Simulation summary

Experimentally, P1 W1 (Pnma) has a volume of 14.39 Å³/atom (diffraction). rev-vdW-DF2 predicts that P1 W1 [I41md] has an atomic volume of 14.6 A^3/atom. DFT (PBEsol) gives V5Si [Cmmm] (+2% biaxial strain in the (001) plane) an atomic volume of 13.0 A^3/atom. rev-vdW-DF2 gives Hf2PtSe6 [R-3] an atomic volume of 24.0 A^3/atom. Experiment gives unstrained Ag2 Si2 Sr1 (I4/mmm) a volume of 20.11 Å³/atom (diffraction). optB88-vdW gives Ag2 Si2 Sr1 [I4/mmm] ((001)-plane biaxial strain: +1%) an atomic volume of 21.0 A^3/atom. PET-OMat-S (machine-learned potential) predicts that GaInAl2N4 [C2/m] (-0.75% uniaxial strain along [001]) has an atomic volume of 9.9 A^3/atom. When unstrained CaGe2O5 (P-1) is measured, the volume is 11.35 Å³/atom (diffraction). DFT (PBEsol) predicts that triclinic CaGe2O5 ((010)-plane biaxial strain: +2%) has an atomic volume of 11.7 A^3/atom. As measured, C20H14N2 (P-1) has a volume of 9.28 Å³/atom (296 K, diffraction). HSE06+D3 gives C20H14N2 [P-1] an atomic volume of 9.1 A^3/atom. MACE-MPA-0 (machine-learned potential) predicts that Cl6 In2 Rb1 Ti1 [R3] ((0001)-plane biaxial strain: -1.5%) has an atomic volume of 33.0 A^3/atom. When O1 Ti3 (P-31c) at ambient pressure is measured, the volume is 13.72 Å³/atom (diffraction). DFT (r2SCAN) predicts that O1 Ti3 [R32] (pressure: 6 GPa) has an atomic volume of 13.2 A^3/atom. DFT (PBEsol) gives Ag2 Au1 Sb4 [C2/m] ((001)-plane biaxial strain: -1%) an atomic volume of 24.1 A^3/atom. DFT (PBEsol) predicts that Mo1 N3 Ta1 W1 [R3] (uniaxially strained by +1.5% along [0001]) has an atomic volume of 10.2 A^3/atom. SevenNet-0 (machine-learned potential) predicts that Co1 Fe1 Ta10 [I4/mmm] has an atomic volume of 17.1 A^3/atom. mBEEF gives Al3 Co1 Ir1 Ni1 Zr3 [P-62m] an atomic volume of 16.0 A^3/atom. r²SCAN-L predicts that O6 Sn2 Ti1 [P-31m] has an atomic volume of 11.4 A^3/atom. DFT (PBEsol) predicts that Co1 Mo1 Ru1 [P63/mmc] (uniaxially strained by +0.75% along [1-100]) has an atomic volume of 12.9 A^3/atom. PBEsol0 gives Rb2PdH6 [Fm-3m] (-1% biaxial strain in the (001) plane) an atomic volume of 16.5 A^3/atom.